Computed values

| Crystal | Space group | Case | Functional | Remark | Result | expt. |
|---|---|---|---|---|---|---|
| VMn2Ge | P4/mmm | +1.2% biaxial strain in the (100) plane | OFR2 | doubtful | V/N 11.8 A^3/atom | - |
| Mg2La3Sn | Cmmm | +2.4% uniaxial strain along [010] | GGA-PBEsol | - | V/N 29.8 A^3/atom | - |
| Al3Ni2 | I4/mmm | +2.4% uniaxial strain along [100] | TPSS | - | average DOS within approximately ±0.2 eV of the Fermi level 0.263 states/eV per atom | - |
| PbAg2SiO4 | I-4 | at 12 GPa | GGA-PBEsol | - | V/N 12.8 A^3/atom | - |
| RhCs3F6 | C2/m | - | mBJ | doubtful | electron effective mass 2.58 m_0 | - |
| Cu2SrO3 | Cmmm | +3.6% shear strain between [001] and [010] | SevenNet-l3i5 (machine-learned potential) | - | energy difference ΔE with respect to the unstrained lattice 0.976 meV per atom; τ_shear 0.635 GPa | - |
| Zn3STe2 | P3m1 | -0.5% uniaxial strain along [1-100] | AK13 | - | electron effective mass 0.28 m_0 | - |
| ScNbZr2Ti4As4 | Amm2 | - | GGA-PBEsol | - | E_form -0.99 eV per atom | - |
| Bi3Se4 | R-3m | - | GFN1-xTB (tight binding) | doubtful: it relaxed to a cell whose proportions differ from the given one's by over 8% | V/N 25.8 A^3/atom | volume = 29.67 Å³/atom (diffraction) |
| HfTiAg3 | P4mm | on the lattice of HfTiCu3 | r²SCAN | - | average DOS within approximately ±0.2 eV of the Fermi level 0.383 states/eV per atom; electron spin polarization in an energy window around E_F -6.57 %; max. atomic spin moment m_s 0.489 Bohr magnetons | - |
| C10H10O4S2 | P-1 | - | HSE06+D3 | - | theoretical VBM–CBM gap 3.92 eV | - |
| TiZrSr2N4 | P4mm | - | HSE | - | theoretical VBM–CBM gap 2.00 eV | - |
| NiCoHf2Si2Ge2 | Pm | Pm order with 50% unlike pairs | r²SCAN | - | average DOS within approximately ±0.4 eV of the Fermi level 0.359 states/eV per atom; energy relative to the Pm ordering with 75% unlike pairs 3.487 meV per atom | - |
| Ga3Al3Ag8 | Pm | Pm order with 42% unlike pairs | HSE12s | - | average DOS within approximately ±0.4 eV of the Fermi level 0.245 states/eV per atom | - |
| CrCa3N3 | Cmcm | - | r²SCAN | doubtful: it includes the strain energy of another functional's geometry | E_form -1.07 eV per atom | - |
| Pt4Mg2B | Cmmm | -1% biaxial strain in the (001) plane | MS-PBEl | - | average DOS within approximately ±0.2 eV of the Fermi level 0.299 states/eV per atom | - |
| Sn3In3Ni4Sb2 | R3m | - | HSE03 | - | average DOS within approximately ±0.4 eV of the Fermi level 0.326 states/eV per atom | - |
| Co6CrV | P-6m2 | - | WC | doubtful: it includes the strain energy of another functional's geometry | E_form -0.13 eV per atom | - |
| Rh3IrAl4 | P4/mmm | at 2.5 GPa | HSE12s | - | V/N 12.9 A^3/atom | - |
| SnIn2Pd6Sb | P-6m2 | - | GGA-PBEsol | - | E_form -0.43 eV per atom | - |
| cadmium ferrite (CdFe2O4) | Imma | on the lattice of MgFe2O4 | r²SCAN | - | theoretical VBM–CBM gap 0.58 eV | unstrained CdFe2O4 (Fd-3m): band gap = 2.3 eV |
| Pd5Co | Cmmm | spins parallel | DFT-LDA | - | max. atomic spin moment m_s 2.150 Bohr magnetons | - |
| CdCu2GeTe4 | I-4 | - | r²SCAN | - | V/N 28.8 A^3/atom | - |
| V2CrRh9 | P4/mmm | - | MACE-MPA-0 (machine-learned potential) | - | B_0 259 GPa | - |
| AlCoRuZr | F-43m | on the lattice of ZrRuCoGa | r2SCAN-L | - | average DOS within approximately ±0.2 eV of the Fermi level 0.111 states/eV per atom; max. atomic spin moment m_s 0.018 Bohr magnetons | - |
| SnCa6Sr6Si5 | P-6 | - | HSE | - | theoretical VBM–CBM gap 0.37 eV | - |
| CeYCu4In2 | P4/mmm | - | MACE-MPA-0 (machine-learned potential) | - | frequency of the lowest Γ-point optical mode (negative values denote imaginary frequencies) 49.46 cm⁻¹ | - |
| Zn2Ni4TiGe | Immm | - | optB88-vdW | - | average DOS within approximately ±0.4 eV of the Fermi level 0.545 states/eV per atom | - |
| strontium pyroantimonate (Sr2Sb2O7) | Cmcm | - | r²SCAN | - | theoretical VBM–CBM gap 0.00 eV | Sr2Sb2O7 (weberite, Imma): band gap = 4.0 eV |
| ZrPt7 | Fm-3m | +3% uniaxial strain along [111] | LAK | - | average DOS within approximately ±0.2 eV of the Fermi level 0.913 states/eV per atom | - |
| Zn3HgS3Te | P3m1 | - | r²SCAN | - | V/N 23.3 A^3/atom | - |
| Ba2OTe | P4/nmm | -3% biaxial strain in the (001) plane | optB86b-vdW | - | electron effective mass 0.36 m_0 | - |